Simulation summary

PBEsol+D3(BJ) run on Sb2SSeI2 (space group No. 31), (001) biaxial strain, ε∥ = -3%, ε⊥ = 0 finished: calculated band gap = 1.31 eV
PBE0 run on lead magnesium tin telluride (Pb4MgSnTe6) (space group No. 164), in the Pb4CdSnTe6 lattice finished: calculated band gap = 1.59 eV
PBE0 run on Hf2Pt2S7Se (space group No. 8), in the Hf2Sn2S7Se lattice finished: calculated band gap = 2.14 eV
HSE06@PBE run on CaFCl (space group No. 194), [1-100] axis strained uniaxially by +1.5% finished: calculated band gap = 7.16 eV
HSE06@PBE run on Ge2SiN4 (space group No. 9), +1.12% shear deformation between [010] and [001] finished: calculated band gap = 4.15 eV
GW (G₀W₀@PBE) run on GeSiO4 (space group Cmmm), +1.12% shear strain between [001] and [100] finished: calculated band gap = 5.56 eV
TPSS run on InSbS3 (space group C2/m) finished: calculated band gap = 1.08 eV
DFT (LDA) run on cobalt nickel silicide (CoNi3Si8) (space group No. 123) finished: calculated band gap = 0.00 eV
HSE06@PBE run on Zn3S2Se (space group I-4m2), -0.5% biaxial strain in the (001) plane finished: calculated band gap = 2.85 eV
WC run on ReO3-type WO3 finished: calculated band gap = 0.59 eV; vs expt.: WO3 (P21/c): band gap = 2.76 eV
DFT (PBE) run on Li2TaAsO6 (space group No. 83), in the Li2TaNbO6 lattice (remark: doubtful: the gap is so narrow that the bands may be crossed or inverted) finished: calculated band gap = 0.08 eV
DFT (PBE) run on intermetallic Cu7In3 (space group No. 5), [010] axis strained uniaxially by +2% finished: calculated band gap = 0.00 eV
DFT (PBEsol) run on ordered Mg0.5Zn0.5O (space group No. 46), [010] axis strained uniaxially by +2.25% finished: calculated band gap = 1.68 eV; vs expt.: Mg0.5Zn0.5O (alloy): band gap = 4.5 eV (film)
DFT (PBEsol) run on rubidium gallium copper nitride (RbGaCuN2) (space group No. 115) finished: calculated band gap = 0.00 eV
LDA (VWN) run on intermetallic MnFePtNi5 (space group No. 71) finished: calculated band gap = 0.00 eV
HSE06@PBE run on Ga5AlN6 (space group Cm), -1.2% uniaxial strain along [010] finished: calculated band gap = 3.29 eV
HSE06@PBE run on Tl2Ga2SeTe3 (space group No. 42), [100] axis strained uniaxially by -1.5% (remark: doubtful: the k-points may have missed a band edge, or a crossing of bands) finished: calculated band gap = 0.58 eV
HSE06@PBE run on HgMg3S2Se2 (space group No. 25) finished: calculated band gap = 2.28 eV
DFT (PBE) run on ordered GaSb0.25As0.75 (space group No. 121) finished: calculated band gap = 0.00 eV; vs expt.: GaSb0.25As0.75 (alloy, F-43m): band gap = 1.08 eV (film, 300 K, photoemission)
HSE06@PBE run on strontium gallium zirconium oxide (SrGa2ZrO6) (space group No. 155) finished: calculated band gap = 5.11 eV
r²SCAN0 run on lithium palladium sulfide (Li2PdS2) (space group No. 71) finished: calculated band gap = 2.70 eV
HSE06@PBE run on cubic Ba2BiTaO6 finished: calculated band gap = 3.78 eV; vs expt.: Ba2BiTaO6 (R-3): band gap = 3.2 eV (film, 40 nm, optical absorption)
HSE06@PBE run on SnGeSeTe (space group R3m), +2% uniaxial strain along [0001] finished: calculated band gap = 0.69 eV
r²SCAN+D3(BJ) run on ordered Sn0.5Ge1.5Pb (space group No. 119), (001) biaxial strain, ε∥ = +1.5%, ε⊥ = 0 finished: calculated band gap = 0.00 eV
TPSS run on Nb4CN3 (space group No. 25) finished: calculated band gap = 0.00 eV
r²SCAN+rVV10 run on GaB3N4 (space group No. 44), at 3 gigapascals finished: calculated band gap = 1.55 eV
HSEsol run on ordered Hf0.5Zr0.5Se2, freestanding sheet, uniaxially strained in-plane by +2.4%, normal to a shortest lattice vector, remaining dimensions unchanged finished: calculated band gap = 1.11 eV
hybrid DFT (HSE06) run on In2GaAlAs4 (space group Cm) finished: calculated band gap = 1.05 eV
DFT (LDA) run on intermetallic RbLi4La (space group No. 191), [0001] axis strained uniaxially by -3% finished: calculated band gap = 0.00 eV
PBE+D3(BJ) run on In3GaSe3S (space group P3m1), -2.4% biaxial strain in the (0001) plane finished: calculated band gap = 0.90 eV
DFT (PBEsol) run on ordered RbCl0.8I0.2 (space group No. 123) finished: calculated band gap = 3.76 eV
DFT (PBE) run on ordered In1.5Ga0.5O3 (space group No. 146) finished: calculated band gap = 1.42 eV